First-principles data

ZnO in P3m1 by BEEF-vdW => volume 13 Å³ per atom [experiment: ZnO (P63mc): volume 11.80 Å³/atom (diffraction)]
ordered CsAcSe₀.₅S₁.₅ in Pm, #6 by GGA-PBEsol => lowest optical phonon at the zone centre (negative if imaginary) 40.65 cm⁻¹, mean electronic relative permittivity 4.759, long-wavelength refractive index (mean over directions) 2.181
Mg₂ScCu₃ in P4/mmm, #123 by HSE12 => density of states within about 0.2 eV of the Fermi level 0.297 states/eV per atom
DyIrSi₃ in I4mm, #107, +2% axial strain in the [100] direction by PBEsol+SOC => net moment 0.9 μB per atom
ordered Mg₀.₈Zn₀.₂S₀.₂Se₀.₈ in R3m, #160 by GGA-PBEsol (remark: without LO-TO splitting) => top optical phonon 369 cm⁻¹
CdTe₅ in P2/m, #10, at the lattice parameters of MnTe₅ by HSE06 hybrid DFT => calculated band gap 0.0 eV
Ba₃AsBr₃ in Pm3̄m, #221 by GGA-PBEsol => mean electron mass 0.36 electron masses
rhombohedral perovskite LaCuO₃ by MACE-MPA-0 (machine-learned potential) => volume 12 Å³ per atom [experiment: volume 11.54 Å³/atom (diffraction)]
B₂NP in P4̄m2, #115 by HSE06 hybrid DFT => calculated band gap 2.1 eV
Rh₂Cu₃ in R3̄m, #166 by LDA (VWN) => net moment 0.2 μB per atom
Ni₂AuIn in P4/mmm, #123 by r2SCAN meta-GGA => density 12.40 g/cm³, mean distance to the nearest neighbour 2.688 Å, lattice constant a 3.999 Å, lattice constant c 3.592 Å, mean distance from the Ni site to its 12 nearest neighbours 2.735 Å
ordered Cs₀.₂Rb₀.₄K₀.₄H in C2/m, #12 by r2SCAN meta-GGA => volume 26 Å³ per atom
scheelite LuNbO₄ by TASK => hole mass (harmonic mean over directions) 2.259 m_e
ordered Mg₀.₅Zn₀.₅O in Pmmn, #59, +1.5% (100) biaxial strain, out-of-plane dimension fixed by rigid-ion Morse (force field) => energy relative to the unstrained cell 5.344 meV/atom, mean in-plane stress, positive in tension 5.915 GPa
LaScSb in I4/mmm by HSE06 hybrid DFT => density of states within about 0.2 eV of the Fermi level 0.721 states/eV per atom
InGa2Te2 in R3m by DFT-LDA => lowest optical phonon at the zone centre (negative if imaginary) 66.66 cm⁻¹